As measured, unstrained AlSb (F-43m) has a smallest direct gap of 2.3 eV. Calculations on AlSb [F-43m] (+1% biaxial strain in the (111) plane) with HSE06 hybrid DFT yield a calculated minimum vertical band gap of 1.973 eV.
With HSE06 hybrid DFT, we obtain for Ir3Na3Se5S [Cm] a calculated bandgap energy of 1.81 eV.
With PET-OMAD-S (machine-learned potential), we obtain for Zr4CN [Cmmm] (biaxial ε∥ = +1%, (010) plane) an energy relative to the unstrained structure of 3.363 meV atom⁻¹ and a mean in-plane normal stress in the tension-positive convention of 3.418 GPa.
With DFT (PBEsol), we obtain for Ta3WAs4 [C2] a DOS within ~0.2 eV of EF of 0.419 states/eV per atom.
With DFT (PBEsol), we obtain for Al2LaScSi2 [P-3m1] a V/N of 19.7 A^3/atom.
With PET-OMat-S+D3(BJ) (machine-learned potential), we obtain for IO2F [Cc] (remark: without LO-TO splitting) a highest optical phonon frequency at Γ of 853 cm-1.
With r2SCAN meta-GGA, we obtain for ReSrF6 [R-3] (remark: doubtful) a hole effective mass (harmonic mean over directions) of 9.111 mₑ.
Calculations on MgThBr6 [C2/m] with r²SCAN+D3(BJ) yield a V/N of 32.7 A^3/atom.
Calculations on CoMnTa4 [I422] with SG4 yield a calculated bandgap energy of 0.00 eV.
Calculations on Al4CuPt [R-3m] with HSE06 hybrid DFT yield a calculated bandgap energy of 0.00 eV.
Calculations on Ag2Cs2SeTe [P4mm] (cell parameters taken from Cs2Na2SeTe) with SCAN0 yield a calculated bandgap energy of 2.44 eV.
With vdW-DF2, we obtain for YZr2Pt2Rh [I4mm] (remark: doubtful: the cell and its end members may not have kept one structure) a mixing energy relative to YZr2Rh3 and YZr2Pt3 in the P4/mmm structure of -0.559 meV atom⁻¹.
With r²SCAN+rVV10, we obtain for KGeP [R3m] a hole effective mass (harmonic mean over directions) of 0.395 mₑ.
Calculations on HfAuZn4 [P6/mmm] with DFT (PBEsol) yield a C33 of 206.7 GPa, a C44 of 31.74 GPa, a free-carrier plasma energy averaged over all directions of 5.718 eV, an ab-plane unscreened plasma frequency of 5.114 eV, a bare c-axis plasma frequency ωp,c of 6.767 eV and a mean ρ0 × λ over crystal directions of 11.41 10⁻¹⁶ Ω m².
Calculations on ZnHfF6 [R-3] (on the lattice of ZnTiF6) with r2SCAN meta-GGA (remark: without LO-TO splitting) yield a highest optical phonon frequency at Γ of 650 cm-1.
Calculations on Cd4Mg3S5Se2 [R3m] with PBEsol+D3 yield an electron effective mass m* of 0.17 mₑ.
Calculations on AlInSbBi [Pmm2] (biaxially strained by -2.4% in the (010) plane, cell otherwise fixed) with PET-OMAD-S+D3(BJ) (machine-learned potential) (remark: without LO-TO splitting) yield a highest optical phonon frequency at Γ of 326 cm-1.
With r2SCAN meta-GGA, we obtain for SbGaN2 [R3m] (remark: doubtful: it relaxed to a cell whose proportions differ from the given one's by over 8%; without LO-TO splitting) a highest optical phonon frequency at Γ of 634 cm-1.
With DFT (PBEsol), we obtain for GaAlN2 [P3m1] ((3,3) superlattice) a V/N of 10.9 A^3/atom.
Calculations on CdZn3SeTe3 [Amm2] (+1% biaxial strain in the (010) plane) with DFT (PBEsol) (remark: without LO-TO splitting) yield a highest optical phonon frequency at Γ of 194 cm-1.
Calculations on Ni4Sn5Ge3 [P-43m] (+0.8% uniaxial strain along [001]) with DFT (PBEsol) yield a calculated bandgap energy of 0.00 eV.
With HSE06 hybrid DFT, we obtain for cobalt monosilicide [Pnma] (ε_[010] = +0.5%, uniaxial) a calculated bandgap energy of 0.00 eV.
With r2SCAN meta-GGA, we obtain for ZnTiTa [P4/nmm] a basal-plane resistivity due to electron-phonon scattering at 300 K of 23.60 μΩ·cm, a 300 K lattice-scattering resistivity along c of 80.62 μΩ·cm, a λe-ph of 0.481 and a 300 K electron mean free path of 4.251 nm.
With r²SCAN+D3(BJ), we obtain for Sn2Al3RhLa3 [P-62m] a DOS within ~0.2 eV of EF of 0.355 states/eV per atom.